{"compound": "TiGeSi", "space_group": "C2/c", "system": "uniaxial strain ∥ [100]: +1.5%, transverse dimensions constant", "method": "DFT (PBEsol)", "calculated bandgap energy [eV]": 0.00}
{"compound": "hexagonal rubidium antimonide", "system": "-4.5% uniaxial strain parallel to [11̄00]", "method": "revPBE+D3", "lowest zone-center optical phonon frequency (negative if imaginary) [cm⁻¹]": 31.65}
{"compound": "NaZnSb", "space_group": "P4/nmm", "method": "PET-OMat-S (machine-learned potential)", "volume [Å3/atom]": 25.2, "observed": "volume = 24.61 Å³/atom (diffraction)"}
{"compound": "Hf₃TiC₄", "space_group": "Cmmm", "method": "MACE-MPA-0 (machine-learned potential)", "bulk elastic modulus [GPa]": 267}